First-principles data

With r2SCAN, we obtain for CaCoZn3 (space group Pm-3m, No. 221) a calculated Eg of 0.00 eV.
Calculations on chalcopyrite magnesium silicon nitride ((001) in-plane biaxial strain of +2.4%, no out-of-plane cell relaxation) with LAK yield a calculated Eg of 4.45 eV. As measured, unstrained MgSiN2 (wurtzite-type superstructure, orthorhombic, Pna21) has a band gap of 5.6 eV (powder, X-ray absorption and emission spectroscopy).